Calculated properties

alpha-RbN3, Cs incorporated on the Rb sublattice (Cs_Rb), 1/8 substitution | DD-RSH-CAM | calculated largest energy gap near the Fermi level 7.730 eV | calculated highest occupied to lowest unoccupied eigenvalue gap 7.730 eV
intermetallic TiPd3 in I4/mmm, Au incorporated on the Pd sublattice (Au_Pd) (site 2 of 2), 1/24 substitution | r²SCAN+rVV10 | DOS within ~0.4 eV of EF 0.524 states/eV per atom
Fe3Si (iron silicide) in Fm-3m, Pd incorporated on the Fe sublattice (Pd_Fe) (next to 8 Fe), 8.33% Pd-doped | PBEsol | lattice parameter along the a axis 5.583 angstrom | average distance from the impurity site to the 8 nearest atoms 2.461 angstrom | change in cell volume per atom 3.002 %
Pd2GeO6 in C2/m, nanosheet, 2-layer-thick film | rVV10 | ionization energy 8.04 eV
alpha-Ga2O3 | HSE06 | average volume per atom 9.6 Å3/atom [expt.: Ga2O3 (C2/m): volume = 10.44 Å³/atom (273 K, diffraction)]
Lu4Sn3GeO14 in R-3m | r2SCAN | average volume per atom 12.1 Å3/atom
intermetallic Pd12CuIn3 in P4/mmm, Sn incorporated on the In sublattice (Sn_In) (site 1 of 2), 1/6 substitution | HSE06 | energy of substitution -0.28 eV
WSb2S in C2/m, (010) surface, thickness t = 6.4 Å | MACE-MPA-0 (machine-learned potential) | surface energy σ 0.46 J/m2